Computed values

Compound, Symmetry, Case, Method, Remark, Result, expt.
D019 Ti3Al, -, "Sb_Ti, 1 in 18", r2SCAN+rVV10, -, energy of substitution -0.2 eV, -
HfZrB4, P6/mmm, -, PBEsol, -, E_form -1.1 eV per atom, -
(0001) Pd3AuSn2Sb6 surface, R-3, 11.3 Å film, N12, -, density of states within about 0.2 eV of the Fermi energy 0.445 states/eV per atom, -
YAl3O6, -, "(100) film, about 10 Å thick (on the ordered crystal's own axes), with Sc for the outermost Al", HSE06, -, CBM depth below vacuum 1.1 eV, -
MnRu2Sb, Fm-3m, -, vdW-DF-cx, -, density of states within about 0.4 eV of the Fermi energy 0.564 states/eV per atom; electron spin polarization in an energy window around EF 89.89 %; highest spin magnetic moment among all atomic sites 3.408 Bohr magnetons, "ordered moment = 4.4 μB (for Mn, neutron diffraction)"
La6Ag3Au, Amm2, -, MACE-MPA-0 (machine-learned potential), -, incompressibility 39 GPa, -
(100) CaFePN surface, P4/nmm, 3.6 Å film, HSE06, doubtful, work function Φ 3.3 eV, -
HfTiN, C2/m, "(001) surface, 19.4 Å film", MS-B86bl, -, work function Φ 3.7 eV, -
(100) SrMgIn3 surface, I-4m2, 7.0 Å film, HISS, doubtful: it includes the strain energy of another functional's geometry, surface energy 0.8 J/m², -
TaRu3Si2, P4/mmm, -, PBEsol, without LO-TO splitting, highest phonon wavenumber at q = 0 (without LO–TO splitting) 416 cm-1, -
Pd4Ni5, I4/mmm, -, PET-OMat-S (machine-learned potential), -, minimum optical phonon frequency ω_min at the Γ point (imaginary modes negative) 102.4 cm-1, -
TaMoS2Se2, P3m1, -, LDA, -, density of states within about 0.4 eV of the Fermi energy 0.359 states/eV per atom, -
Rb2KV3Cl18, Imm2, -, PBEsol, doubtful, hole effective mass (harmonic mean over directions) 1.623 m_0, -
In4Ga4As3Sb5, P1, -, HSE06, -, computed energy gap between occupied and unoccupied states 0.190 eV, -
(100) LuCoH3 surface, Cmcm, 3.5 Å film, HSE06, -, magnetic moment 0.2 μB/atom, -
TiWB2, Amm2, "V_B (q = 0) (site 1 of 2), 28-atom cell, from the pure elements", HSE06, doubtful: it includes the strain energy of another functional's geometry, formation energy E_f 3.2 eV, -
(10-10) CoPt2 surface, P-62m, 12.6 Å film, r2SCAN, -, work function Φ 5.2 eV, -
Y3Ag2Al7, R-3m, "Zr_Y (20-fold site), 16.7% Zr", rev-vdW-DF2, -, density of states within about 0.4 eV of the Fermi energy 0.358 states/eV per atom, -
(11-20) In5N2PAs2 surface, R3m, 3.9 Å film, HSE06, -, CBM depth below vacuum 3.6 eV, -
KTlCdSiS4, I222, -, PBEsol, doubtful, me* 0.70 m_0, -
CoPtNi6, P-6m2, -, HSE06, "doubtful: the cells may be in different spin or electronic states, so their differences needn't come from the stated change", density of states within about 0.4 eV of the Fermi energy 0.371 states/eV per atom; electron spin polarization in an energy window around EF -39.85 %; highest spin magnetic moment among all atomic sites 2.314 Bohr magnetons, -
SrTa2O6, P-31m, -, MACE-MPA-0 (machine-learned potential), -, cell volume per atom 15 Å³ per atom, SrTa2O6 (Pnma): volume = 13.12 Å³/atom (diffraction)
Pt8AgPd3Ge4, Cm, -, PET-OMAD-S (machine-learned potential), -, E_form -0.3 eV per atom, -
ω-Ta, -, -, LAK, -, density of states within about 0.4 eV of the Fermi energy 0.885 states/eV per atom, -
(110) Ti5WMn4 surface, P4/mmm, 6.3 Å film, r2SCAN, doubtful, magnetic moment 0.5 μB/atom, -
YIr4Ga6, I-42m, -, HSE06, -, density of states within about 0.4 eV of the Fermi energy 0.442 states/eV per atom, -
(110) Fr2NiCl6 surface, Fm-3m, 7.3 Å film, HSE06, -, computed Eg 2.2 eV, -
InNiGe, F-43m, "(110) surface, 10.4 Å film", r2SCAN, -, mean nearest-neighbour (NN) spacing 2.516 Å; vertical distance between the film's topmost and bottommost nuclei 8.697 Å; shortest interatomic contact 2.428 Å, -
Ga3AlP4, C2221, "In_Al, 1 in 8", SOGGA11-X, -, computed largest spacing between adjacent energy levels near the Fermi level 4.049 eV; computed energy gap between occupied and unoccupied states 4.049 eV, -
NiTaO4, I41md, -, PBEsol, -, E_form -2.0 eV per atom, -
Sr2NiCu, P63/mmc, -, PET-OMat-S (machine-learned potential), -, cell volume per atom 30 Å³ per atom, -
Pd2AuBi, -, "film, in (110) orientation,, about 9 Å thick, with Cu for the outermost Au", HSE12s, doubtful, density of states within about 0.2 eV of the Fermi energy 0.388 states/eV per atom, -